DFT results

In2AsSb in P3m1, (11-20) surface, 4.4 Å film
functional: r²SCAN
ionization potential (IP): 5.36 eV

SiGe(11-20) surface in R3m, #160, 6.0 Å film, hydrogen-capped
functional: HSE06@PBE
ionization potential (IP): 5.11 eV

HgSnCO(11-20) surface in R3m, #160, 3.6 Å film
functional: r²SCAN
ionization potential (IP): 5.40 eV

Cd2SeTe(11-20) surface in R3m, #160, 11.1 Å film
functional: HSE06@PBE
ionization potential (IP): 5.84 eV

ScInSb2Te6, neutral In-on-Sb antisite (site 1 of 2) in a sheet, 20-atom cell
functional: PBE
remark: doubtful
ionization potential (IP): 5.00 eV

Ga3As2Sb in Imm2, (010) surface, 18.8 Å film
functional: r²SCAN+rVV10
ionization potential (IP): 4.81 eV

tin zinc selenide (SnZnSe2) in R3m, #160, atomically thin sheet, 2 layers
functional: PBE0@PBE
remark: doubtful
ionization potential (IP): 5.51 eV

SnGe2Se3(11-20) surface in P3m1, #156, 4.0 Å film
functional: PBE
ionization potential (IP): 4.78 eV

rocksalt yttrium(III) nitride(001) surface in Fm-3m, #225, 9.8 Å film
functional: PBEsol
ionization potential (IP): 3.25 eV

aluminium trichloride in C2/m, #12, atomically thin sheet, 2 layers
functional: LDA
ionization potential (IP): 7.60 eV

calcium dibromide, atomically thin sheet
functional: PBE
ionization potential (IP): 7.60 eV

ferroelectric LiTaO3 in R3c, (11-20) surface, 10.2 Å film
functional: LDA
ionization potential (IP): 7.24 eV

WMo3S8 in Cm, sheet, 1 layer
functional: PBE+D3(BJ)
ionization potential (IP): 5.87 eV

dialuminum triselenide(010) surface in Cc, #9, 13.4 Å film
functional: r²SCAN
ionization potential (IP): 6.31 eV

trigermanium tetranitride, (0001)-cut slab, about 8 Å thick, with Sb for the outermost N
functional: PBE
ionization potential (IP): 5.12 eV

gallium aluminum arsenide (Ga2AlAs3) in Cm, #8, (010) surface plane, 18.1 Å film
functional: HSE06@PBE
ionization potential (IP): 5.38 eV

orthorhombic stannous selenide in Pnma, #62, atomically thin sheet, 4 layers
functional: r²SCAN+rVV10
ionization potential (IP): 4.61 eV
lab value: SnSe (orthorhombic (GeS-type, Pnma)): ionisation energy 4.92 eV ((100) face, XPS secondary cut-off)

rocksalt muriate of potash(001) surface in Fm-3m, #225, 12.5 Å film
functional: r²SCAN
ionization potential (IP): 6.55 eV
lab value: KCl (Fm-3m): ionisation energy 8.6 eV (slow-electron absorption)

orthorhombic MgSiN2 in Pna21, (100) surface, 8.0 Å film
functional: PBE
ionization potential (IP): 4.78 eV

Mg2PBr(11-20) surface in R3m, #160, 8.5 Å film
functional: PBE0@PBE
ionization potential (IP): 6.11 eV

1T-hafnium(IV) sulfide in P-3m1, #164, atomically thin sheet, 2 layers
functional: rev-vdW-DF2
ionization potential (IP): 6.54 eV

orthorhombic calcium dichloride(001) surface in Pnnm, #58, 10.3 Å film
functional: optB88-vdW
ionization potential (IP): 6.76 eV

GeSi3 in R3m, (11-20) surface, 3.9 Å film, hydrogen-capped
functional: AM05
ionization potential (IP): 4.94 eV

Ga2Al2P3Cl3(100) surface in C2, #5, 10.2 Å film
functional: PBEsol
ionization potential (IP): 5.51 eV

lead magnesium oxide (PbMgO2) in P4/nmm, #129, (100) surface plane, 8.0 Å film
functional: PBE+D3
ionization potential (IP): 4.31 eV

Al2O3 in R-3, (11-20) surface, 9.6 Å film
functional: r²SCAN
ionization potential (IP): 7.65 eV

zincblende gallium monoarsenide(110) surface, 10.1 Å film
functional: HSE06@PBE
ionization potential (IP): 5.27 eV
lab value: ionisation energy 5.47 eV ((110) face, 300 K, photoelectric threshold)

β-indium(II) selenide in P6_3/mmc, #194, atomically thin sheet, 1 layer
functional: r²SCAN+D3(BJ)
ionization potential (IP): 6.30 eV

orthorhombic germanium(II) selenide, atomically thin sheet, 4 layers
functional: rev-vdW-DF2
ionization potential (IP): 4.72 eV
lab value: GeSe (orthorhombic (GeS-type, Pnma)): ionisation energy 5.47 eV (photoemission)

Ge in Ia-3, (110) surface, 4.9 Å film, hydrogen-capped
functional: BLYP
ionization potential (IP): 4.64 eV

Al4AsSb3(010) surface in Cm, #8, 10.7 Å film
functional: PBEsol
ionization potential (IP): 4.96 eV

PtS2 in P-3m1, sheet, 3 layers
functional: PBE+D3(BJ)
ionization potential (IP): 5.40 eV